Simulation summary

In experiments on InAs (F-43m), the formation enthalpy is -60 kJ/mol (298 K, thermochemical tables).
Q: What does DFT (LDA) give for B1 indium monoarsenide?
A: The E_f is -0.08 eV atom⁻¹.

Task: estimate the DFT-HSE06 result for NbRu4Al3 intermetallic (space group Cmmm) (remark: doubtful: it includes the strain energy of another functional's geometry).
Answer: E − E(P4/mmm ordering) 4.553 meV/atom

Task: estimate the evGW@r²SCAN result for Cu2HPSe4 (space group P1).
Answer: theoretical bandgap energy 1.11 eV

Task: estimate the DFT-HSE06 result for Y2NiO4 (yttrium nickel oxide) (space group I4/mmm).
Answer: ρ_calc 6.003 g/cm3, mean NN distance 2.027 Å, cell length a 5.330 Å, b lattice parameter 5.330 Å, length of lattice vector c 11.71 Å and mean bond length between the Y site and its 9 nearest neighbours 2.541 Å

Task: estimate the SevenNet-0 (machine-learned potential) result for KBi2NbO6 (space group C2/m).
Answer: E_f -1.85 eV atom⁻¹

Task: estimate the evGW@r²SCAN result for Mg5BeNiSe8 (magnesium beryllium nickel selenide) (space group Immm).
Answer: theoretical bandgap energy 1.60 eV

Q: What does DFT (LDA) give for Y2CoReCSi2 (space group Cm) (remark: doubtful: it includes the strain energy of another functional's geometry)?
A: The E_f is -0.72 eV atom⁻¹.

In the lab, LiHF2 (R-3m) shows a formation enthalpy of -942.5 kJ/mol (298.15 K, National Bureau of Standards evaluation of thermochemical data).
Q: What does N12 give for LiHF2 (lithium hydrogen fluoride) (space group R-3m)?
A: The E_f is -2.36 eV atom⁻¹.

Task: estimate the DD-r²SCANH result for Si2CN4 (space group Aea2) (biaxially strained by -4.5% in the (010) plane, cell otherwise fixed).
Answer: theoretical bandgap energy 7.15 eV

Q: What does GAM give for HfRuRhIn intermetallic (space group P-43m) (under biaxial strain of +1.5% in the (111) plane)?
A: The strain energy Es is 7.596 meV/atom and the avg. in-plane stress (+ = tension) is 5.302 GPa.

Q: What does r²SCAN+D3(BJ) give for C4H12P10S8 (space group P-1) (at 2 GPa) (remark: without LO-TO splitting)?
A: The highest phonon wavenumber at q = 0 (without LO–TO splitting) is 2743 cm-1.

Q: What does DFT-PBEsol give for Re5Al (space group Cmmm) (remark: without LO-TO splitting)?
A: The highest phonon wavenumber at q = 0 (without LO–TO splitting) is 333 cm-1.

Q: What does DFT-PBEsol give for Y2GaAlN4 (space group C2/m) (+0.5% uniaxial strain along [010])?
A: The hole eff. mass (directional harmonic avg.) is 0.520 m_0, the strain energy Es is 0.131 meV/atom and the uniaxial stress (tension positive) is 0.770 GPa.

Q: What does DFT-PBEsol give for RbLi2BiCl6 (rubidium lithium bismuth chloride) (space group R-3)?
A: The wavenumber of the lowest-lying optical phonon at the Brillouin zone centre (negative if imaginary) is 45.30 cm-1.

Task: estimate the DFT-PBEsol result for Cu2CdSiSe3Te (space group Cm) (at 0.5 gigapascals).
Answer: bulk modulus 67 GPa

Task: estimate the DD-RSH-CAM result for Ba2SBr2 (space group R-3m).
Answer: theoretical bandgap energy 5.38 eV